Formula; Space group; System; Functional; Remark; Result; measured
ordered TiSTe0.75Se0.25; -; two-dimensional crystal; LDA; -; "lattice constant a 6.874 Å; mean distance to the nearest neighbour 2.473 Å; height between the outermost atoms 3.201 Å; shortest distance from Se to its first shell of neighbours 2.534 Å; longest distance from Se to its first shell of neighbours 2.534 Å"; -
KOsCa2O6; Fm-3m; -; MACE-MPA-0 (machine-learned potential); without LO-TO splitting; top optical phonon 841 cm-1; -
AlB2-type HfB2; -; -; GGA-PBE; -; "elastic constant C33 453.9 GPa; elastic constant C44 261.2 GPa; Drude plasma energy (mean over directions) 4.723 eV; Drude plasma energy (in the basal plane) 4.784 eV; Drude plasma energy (along c) 4.597 eV; resistivity times mean free path, ρλ (mean over directions) 21.52 10⁻¹⁶ Ω m²"; -
K2PdC2; P-3m1; +2.4% uniaxial deformation along [0001], cell otherwise fixed; rSCAN; -; "energy relative to the unstrained cell 9.137 meV/atom; uniaxial stress, positive in tension 5.456 GPa"; -
MgZn5O6; R3; P = 6 GPa; HSE06@PBE; -; theoretical smallest direct gap 2.997 eV; -
CdCo3O4; Pm; -; GGA-PBEsol; not the ground state; theoretical band gap 0.00 eV; -
CsLiH4SO5; Cm; -; GGA-PBE; doubtful; hole mass (harmonic mean over directions) 3.288 m_e; -
MgHf2O5; Cmcm; (010) biaxial strain, ε = +1%; GGA-PBEsol; -; "lattice constant a 3.975 Å; lattice constant b 10.18 Å; lattice constant c 10.46 Å; density 7.242 g/cm³; mean distance to the nearest neighbour 2.012 Å; shortest distance from Hf to its first shell of neighbours 1.964 Å"; -
Ca2FeNiO6; P4/mmm; -; PET-OMat-S (machine-learned potential); -; elastic constant C44 51.78 GPa; -
ordered Ga0.5Al1.5O3; R3; (0001) biaxial strain, ε = +0.75%; GGA-PBEsol; -; theoretical band gap 4.98 eV; Ga0.5Al1.5O3 (alloy, R-3c): band gap 7.88 eV (film, XPS energy-loss onset)
NaAgO; I4/mmm; -; HSE06@PBE; -; theoretical band gap 2.38 eV; -
PdPb2; I4/mcm; uniaxial strain ∥ [001]: +3%; GGA-PBEsol; -; density of states within about 0.2 eV of the Fermi level 0.531 states/eV per atom; -